| Crystal | Space group | Theory | Remark | Result | experiment |
|---|---|---|---|---|---|
| SnZn4Se5 | I-4 | AM05 | doubtful | electron band mass 0.59 m0 | - |
| CsRb2BiF6 | R3 | r2SCAN | doubtful | harmonic mean of the directional hole effective masses 4.651 m0 | - |
| CaZn3W4O16 | P2 | LDA | - | electron band mass 1.90 m0 | - |
| CrTiTaC3 | Imm2 | r2SCAN | - | theoretical density 8.587 g cm⁻³; average nearest-neighbor distance 2.152 Å; average distance d_avg from Cr to the 6 nearest atoms 2.161 Å | - |
| MgO | P42/mnm | PBEsol | - | average volume per atom 12 Å³/atom | MgO (Fm-3m): volume = 9.34 Å³/atom (296 K, diffraction) |
| YBi3O2S4 | Cm | r2SCAN+D3(BJ) | - | harmonic mean of the directional hole effective masses 0.816 m0 | - |
| MgSc2Ru | P4/mmm | r2SCAN | without LO-TO splitting | ω_max(Γ) 287 1/cm | - |
| Ag2CuSnS4 | Fmm2 | HSE06 | - | transverse wave speed cT in a polycrystalline solid 1.847 km s⁻¹; elastic-constant Debye temperature TD 220.2 K | - |